Computed values

lithium iron(III) pyrophosphate (LiFeP2O7) (P21) (-3% biaxial strain in the (001) plane) was studied in CHGNet 0.3.0 (machine-learned potential), where its V/N equals 11.8 Å3/atom. Experimentally, unstrained LiFeP2O7 (P21) has a volume of 11.51 Å³/atom (diffraction). NbHf3O8 (P2/m) was studied in PBE, where its V/N equals 12.6 Å3/atom. Within GFN1-xTB (tight binding), InGa6As7 (R3m) (at 6 GPa) is found to have a V/N of 22.2 Å3/atom. LaLuY2O6 (Pm) (-3% uniaxial strain along [010]) was studied in PET-OMat-S (machine-learned potential), where its V/N equals 14.2 Å3/atom. Within PBEsol, Hf2Zr2TiN5 (R-3m) (-0.5% biaxial strain in the (0001) plane) is found to have a V/N of 11.1 Å3/atom. Within PBE+U, FeNi3Ge2O8 (P21/c) is found to have a V/N of 11.2 Å3/atom. Within PET-OMat-S (machine-learned potential), GeSiSb2O (Cc) (+1% uniaxial strain along [001]) is found to have a V/N of 25.9 Å3/atom. Sr2PH (P3m1) was studied in PBEsol, where its V/N equals 28.7 Å3/atom. Zn5Ga (P-6m2) (-3% uniaxial strain along [1-100]) was studied in PBEsol, where its V/N equals 14.7 Å3/atom. Pb2LuNbO6 (Fm-3m) was studied in MACE-MPA-0 (machine-learned potential), where its V/N equals 14.6 Å3/atom. BaAg5 (P6/mmm) was studied in r2SCAN, where its V/N equals 22.7 Å3/atom. Experiment gives it a volume of 21.94 Å³/atom (diffraction). Within PBEsol, Cd4SSeTe2 (P3m1) (-2% uniaxial strain along [0001]) is found to have a V/N of 30.0 Å3/atom. Within MACE-MPA-0 (machine-learned potential), VFeC (P3m1) is found to have a V/N of 10.0 Å3/atom. NaLaBi (I4/mmm) was studied in PBE, where its V/N equals 36.6 Å3/atom. Within PBEsol, HfC (P-6m2) is found to have a V/N of 12.8 Å3/atom. Ga8P3NAs4 (R3m) (+1.5% biaxial strain in the (0001) plane) was studied in GFN1-xTB (tight binding), where its V/N equals 22.4 Å3/atom. YSc2InN4 (I4/mmm) was studied in PBEsol, where its V/N equals 12.3 Å3/atom. Ga3Al3NP5 (Pmm2) was studied in LDA, where its V/N equals 18.4 Å3/atom. Within MACE-MPA-0 (machine-learned potential), Ni6SbS2 (I4mm) is found to have a V/N of 13.4 Å3/atom. Ga3PSb2 (C222) was studied in LDA, where its V/N equals 24.8 Å3/atom. CaFe2Se4 (Fd-3m) was studied in PBE (remark: not the ground state), where its V/N equals 22.2 Å3/atom. Ru2PdNiSi4 (Pm) was studied in PBE, where its V/N equals 13.7 Å3/atom. D022 niobium trialuminide was studied in MACE-MPA-0 (machine-learned potential), where its V/N equals 15.5 Å3/atom. MnFePdNi (Pmm2) was studied in PET-OMat-S (machine-learned potential), where its V/N equals 13.1 Å3/atom.